| compound | symmetry | theory | remark | calculated VBM–CBM gap [eV] | lab value |
|---|---|---|---|---|---|
| Sn4SO7 | R3 | CAM-B3LYP | - | 4.26 | - |
| rock-salt InN | - | hybrid DFT (HSE06) | - | 1.05 | InN (P63mc): band gap = 0.7 eV (photoluminescence) |
| orthorhombic AlCuZr | Imma | HISS | - | 0.00 | - |
| trigonal Al4GaBSb6 | P3m1 | DFT (r2SCAN) | - | 0.00 | - |
| tetragonal NiCo2W | P4/mmm | PBEsol+DMFT | - | 0.00 | - |
| trigonal Al2InN2Sb | P3m1 | hybrid DFT (HSE06) | - | 0.00 | - |
| Ge6Si5C3 | Cm | hybrid DFT (HSE06) | doubtful | 0.24 | - |
| rhombohedral GdKTe2 | R-3m | DFT-LDA | - | 0.55 | - |